Simulation summary

Task: estimate the PBEsol result for rhombohedral Nb₂Ti₂HfN₅ (space group R3m, #160).
Answer: calculated VBM–CBM gap 0.00 eV

Task: estimate the PBE+SOC result for Sr (space group Im-3m).
Answer: DOS within ~0.2 eV of E_F 1.160 states/eV per atom

Task: estimate the PBE result for 1T-RhTe₂ (space group P3̄m1, #164) (-2.4% biaxial strain in the (0001) plane).
Answer: volume 25.6 Å3/atom
As measured, unstrained RhTe2 (Pa-3) has a volume of 22.27 Å³/atom (diffraction).

Task: estimate the PBEsol result for monoclinic TiZr₂HfO₈ (space group P2, #3) (at 1.5 GPa).
Answer: electron effective mass m* 0.81 m₀